formula & symmetry & system & functional & remark & result & experiment \\
\hline
orthorhombic Cs2Pt3Te4(110) surface & Fmmm, #69 & 12.1 Å thick film & PBEsol & - & E_surf 0.71 J/m^2 & - \\
tetragonal BiOBr & P4/nmm & neutral Br vacancy, 24-atom cell & HSE06+D3(BJ) & - & calculated maximum bandgap in the neighbourhood of the Fermi energy 2.674 eV; calculated ε(lowest unoccupied) − ε(highest occupied) 0.000 eV & undoped BiOBr (P4/nmm): band gap = 2.75 eV (indirect) \\
RuOsTe4 & P2/m & (110) surface, 9.6 Å film & HISS+SOC & - & calculated E_gap 1.25 eV & - \\
A15 Mo3Al & - & Sn_Al, 1 out of 8 & LDA & doubtful: it includes the strain energy of another functional's geometry & ΔE_sub 1.40 eV & - \\
Ca3Pd2Ga3Ge & P31m & neutral Ge-on-Ga antisite, 27-atom cell, from the pure elements & r2SCAN & - & E_f 0.19 eV & - \\
tetragonal CuHfP2 & P4/nmm, #129 & Zn_Cu, 1 out of 8 & PBEsol & - & ΔE_sub 0.83 eV & - \\
rhombohedral ordered Mg0.4Zn0.6S0.6Te0.4(11-20) surface & R3m, #160 & 6.1 Å thick film & r2SCAN & - & E_surf 0.43 J/m^2 & - \\
rhombohedral Sr2CuSi(11-20) surface & R3m, #160 & 8.3 Å thick film & r2SCAN+SOC & - & near-Fermi-level density of states (DOS, window half-width ≈ 0.2 eV) 0.666 states/eV per atom & - \\
monoclinic Pb2FeBiO6(010) surface & C2/m, #12 & 11.3 Å thick film & PBEsol & not the ground state & net magnetic moment μ 0.30 μB per atom & - \\
trigonal Li2BaMnV2O8 & P-3, #147 & neutral v_O (4-fold site), 42-atom host supercell, chemical potentials taken from the elemental phases & r2SCAN+rVV10 & doubtful: it includes the strain energy of another functional's geometry & E_f 5.74 eV & - \\
orthorhombic WVO4(100) surface & Pmn2_1, #31 & 4.2 Å thick film & PET-OMat-S (machine-learned potential) & - & E_surf 1.72 J/m^2 & - \\
monoclinic FeIr2(100) surface & C2/m, #12 & 9.3 Å thick film & PBEsol & not the ground state & net magnetic moment μ 0.83 μB per atom & - \\
Mg8Au3Bi2 & Cmmm & neutral Mg vacancy (11-fold site), 26-atom cell, from the pure elements & r2SCAN+rVV10 & - & E_f 1.39 eV & - \\
tetragonal BaIr2BP & I4mm, #107 & Ga_B, 1 out of 5 & r2SCAN+SOC & - & near-Fermi-level density of states (DOS, window half-width ≈ 0.4 eV) 0.268 states/eV per atom & - \\
Y2V2O7 & C2/m & (110) surface, 16.0 Å film & optPBE-vdW & - & maximum local spin moment 1.410 μ_B & - \\
rhombohedral Pd2NiGe4(11-20) surface & R-3m, #166 & 9.6 Å thick film & r2SCAN & - & WF 4.72 eV & - \\
triclinic ordered Zr0.5Ti0.5Zn2Al5 & P-1, #2 & - & HSE06 & - & calculated E_gap 0.00 eV & - \\
hexagonal ZnTe (zinc telluride) & P6_422, #181 & - & PET-OMat-S (machine-learned potential) & - & atomic volume 26.6 Å3/atom & ZnTe (F-43m): volume = 28.22 Å³/atom (diffraction) \\
monoclinic NbAs2 (niobium diarsenide) & C2/m, #12 & (100) surface, 8.1 Å thick film & SCAN & doubtful: it includes the strain energy of another functional's geometry & E_surf 1.54 J/m^2 & - \\
MgZr9In2 & P4/mmm & neutral N interstitial, 24-atom cell & PBEsol & - & near-Fermi-level density of states (DOS, window half-width ≈ 0.4 eV) 0.919 states/eV per atom & - \\
CsBC4N4 & C2/c & neutral C vacancy, 40-atom cell, from the pure elements & r2SCAN & - & E_f 2.56 eV & - \\
trigonal MoAlN2 & P3m1, #156 & - & PBEsol & - & single-crystal elastic constant C13 168.7 GPa; single-crystal elastic constant C33 519.7 GPa; single-crystal elastic constant C44 60.00 GPa; Poisson's ratio (Voigt–Reuss–Hill average) 0.345; polycrystalline longitudinal sound velocity 7.627 km s⁻¹; speed of sound (shear waves, polycrystal) 3.713 km s⁻¹ & - \\
rhombohedral SrAu6Ge & R-3m, #166 & - & PBEsol & - & incompressibility 99 GPa & - \\
Pt2Ge & P31m & Na substituting for Ge (site 1 of 2), 1 in 9 & r2SCAN & - & ΔE_sub 1.86 eV & - \\